## NbFeSe2 (P21/c), sheet, 1 layer
DFT-LDA results
magnetic moment per atom: 0.5 μB per atom

## FeCoGa (I4mm), (100)-oriented surface, 4.3 Å thick
r2SCAN meta-GGA results
magnetic moment per atom: 1.6 μB per atom

## UPS (P4/nmm)
DFT-LDA results
magnetic moment per atom: 0.6 μB per atom
measured: saturation moment per atom 0.3467 μB (5 K, spontaneous moment from easy-axis magnetisation)

## Fe4Ni5 (I4/mmm), (100)-oriented surface, 3.8 Å thick
r2SCAN meta-GGA results
magnetic moment per atom: 1.8 μB per atom

## Sr8RuIrO12 (R-3)
DFT (PBEsol) results
magnetic moment per atom: 0.1 μB per atom

## Ni2MnGa (I4/mmm), (100) surface, 7.5 Å film
MS0 results
magnetic moment per atom: 1.2 μB per atom

## UAs2 (Pnma), (010)-oriented surface, 3.8 Å thick
DFT (PBEsol) results
magnetic moment per atom: 0.0 μB per atom

## IrCo2 (C2/m), (100) surface, 8.9 Å film
r2SCAN meta-GGA results
magnetic moment per atom: 1.6 μB per atom

## rutile CrO2
DFT (PBEsol) results
magnetic moment per atom: 0.7 μB per atom
measured: saturation moment per atom 0.677 μB (extrapolated to 0 K)

## Sr2FeNbO6 (P2_1/c)
r2SCAN meta-GGA results
remark: not the ground state
magnetic moment per atom: 0.5 μB per atom

## LaTa2Fe3 (P4/mmm), (110)-oriented surface, 8.6 Å thick
DFT (PBEsol) results
magnetic moment per atom: 0.3 μB per atom

## Fe6Co (R-3m), (0001) surface, 5.7 Å film
PBEsol+SOC results
magnetic moment per atom: 2.5 μB per atom

## PdNi2 (Immm), (100) surface, 6.5 Å film
DFT-LDA results
magnetic moment per atom: 0.6 μB per atom

## Fe (Fm-3m)
optB86b-vdW+SOC results
remark: doubtful
magnetic moment per atom: 0.0 μB per atom
measured: Fe (bcc ferrite (α)): saturation moment per atom 2.22 μB

## Hf4Se, (100) surface slab, about 8 Å thick, with titanium in place of the outermost hafnium
DFT-LDA results
magnetic moment per atom: 0.2 μB per atom

## MnAl2Ge, (001) surface slab, ca. 8 Å thick, in the ordered crystal's own setting, outermost Al sites occupied by Ga
PBEsol+SOC results
magnetic moment per atom: 0.6 μB per atom

## MnP-type FeAs (Pnma)
HSE06 hybrid DFT results
remark: not the ground state
magnetic moment per atom: 1.0 μB per atom

## Zr3TiVAg (I4/mmm)
AM05 results
magnetic moment per atom: 0.1 μB per atom

## EuCl2 (Pnma), (010)-oriented surface, 6.6 Å thick
DFT (PBEsol) results
magnetic moment per atom: 2.3 μB per atom

## Tm2Pd2In (P4/mbm)
HSE06 hybrid DFT results
magnetic moment per atom: 0.8 μB per atom

## Fe2Pt2PdMn2Ni (C2/m)
DFT (PBEsol) results
magnetic moment per atom: 1.7 μB per atom

## MnCr2Co6Ge3 (C2/m)
N12 results
magnetic moment per atom: 1.1 μB per atom

## VNbO4 (Pbcn)
WC results
magnetic moment per atom: 0.3 μB per atom

## FePt4 (R-3m), (10-11)-oriented surface, 4.7 Å thick
r2SCAN meta-GGA results
magnetic moment per atom: 0.8 μB per atom

## Fe5Pt (R-3m), (11-20)-oriented surface, 3.9 Å thick
DFT (PBEsol) results
remark: not the ground state
magnetic moment per atom: 2.5 μB per atom

## Sc3Co2Pd (P4/mmm), (110) surface, 8.9 Å film
r2SCAN meta-GGA results
magnetic moment per atom: 0.1 μB per atom

## VAlO3 (P2_1/m), (100)-oriented surface, 14.7 Å thick
r2SCAN meta-GGA results
remark: not the ground state
magnetic moment per atom: 0.4 μB per atom

## scheelite GdNbO4, (001)-oriented surface, 5.5 Å thick
HSE06 hybrid DFT results
magnetic moment per atom: 1.2 μB per atom

## KMoPO5Cl (P4/nmm), (100)-oriented surface, 12.9 Å thick
rMS-RPBEl results
magnetic moment per atom: 0.1 μB per atom

## GdCuO2 (R-3m)
r2SCAN meta-GGA results
magnetic moment per atom: 1.8 μB per atom

## AuCoF6 (P-1), 2D form, 3-layer
r2SCAN meta-GGA results
magnetic moment per atom: 0.5 μB per atom

## BaSrV4Mo2O16 (C2/m)
DFT (PBEsol) results
magnetic moment per atom: 0.2 μB per atom